Computed values

According to r2SCAN+rVV10, Ag-site In (site 2 of 2) in Ag₃PSe₄ (Pmn2₁, No. 31) (1-in-12 replacement) (remark: doubtful: it includes the strain energy of another functional's geometry) has a substitution energy E_sub of 0.19 eV.
At the DFT (PBEsol) level, the (110) surface of Y2ScZn (P4mm) (4.8 Å film) shows a surface energy per unit area of 1.09 J m⁻².
At the PBE0-1/3 level, Sr₂MnSi₂O₇ melilite shows a calculated max. energy gap near EF of 5.693 eV, a calculated HOMO-LUMO gap of 5.693 eV and a highest spin moment of any atom of 4.301 Bohr magnetons.
According to DFT (r2SCAN), a neutral missing O atom (site 4 of 4) in gadolinium bismuth oxide GdBiO₃ (Cm, No. 8) (supercell size: 30 atoms, reference: pure elements) has a defect formation enthalpy ΔHf of 4.19 eV.
According to DFT (r2SCAN), ordered AlTe₀.₇₅S₀.₂₅ (Pm3̄m, No. 221) has a B0 of 62 GPa.
According to hybrid DFT (HSE06), a (100) slab of intermetallic Ta₂NbW₅ (I4/mmm, No. 139) (4.5 Å thick film) has a calculated VBM–CBM gap of 0.00 eV.
According to hybrid DFT (HSE06), Ge substituting for Sn in CdSn2Te3 (I4/mmm) (1 in 10) has a substitution energy E_sub of 0.48 eV.
According to DFT (r2SCAN), a neutral Mo vacancy (site 1 of 3) in Mo7RuN8 (P3m1) (32-atom cell) has a mean outward NN displacement Δr around the defect of 0.003 angstrom and a maximum host-atom displacement Δr_max of 0.186 angstrom.
At the DD-RSH-CAM level, ordered BaSe₀.₅Te₀.₅ (Pmmn, No. 59) shows a calculated VBM–CBM gap of 2.83 eV.
According to DFT-LDA, In3B2PAs4 (Imm2) has a DOS within ~0.2 eV of EF of 0.054 states/eV per atom.
At the mBEEF level, a (112̄0) slab of ordered Cs₀.₅Rb₀.₅YSe₂ (P6̄m2, No. 187) (4.2 Å thick film) (remark: doubtful: it includes the strain energy of another functional's geometry) shows a surface energy per unit area of 0.32 J m⁻².
At the DFT (PBEsol) level, a (101̄0)-oriented film of Zr₃C₂N (thickness ≈ 8 Å, indexed as {211} in the underlying cubic cell, O substituted for the outermost C) shows a work function of 3.54 eV.
At the hybrid DFT (HSE06) level, the scandium palladium silicide ScPdSi (Pnma, No. 62) shows a calculated VBM–CBM gap of 0.00 eV. Experiment gives it a band gap of 0 eV (a metal, no gap).
At the vdW-DF-cx level, Mg-site Ca (next to 12 Mg) in intermetallic Mg₇Au (Fm3̄m, No. 225) (1-in-56 replacement) (remark: doubtful) shows a DOS within ~0.4 eV of EF of 0.475 states/eV per atom.
At the WC level, the (0001) surface of Ca2Pd6Sn (P-3m1) (17.9 Å film) shows a DOS within ~0.2 eV of EF of 0.361 states/eV per atom.
According to hybrid DFT (HSE06), Mg-site Pb in Mg₂SiO₄ (Fd3̄m, No. 227) (1-in-8 replacement) has an a-axis length of 8.261 angstrom, an average distance from the dopant site to its 6 nearest neighbors of 2.344 angstrom and a relative change in volume per atom of 7.644 %.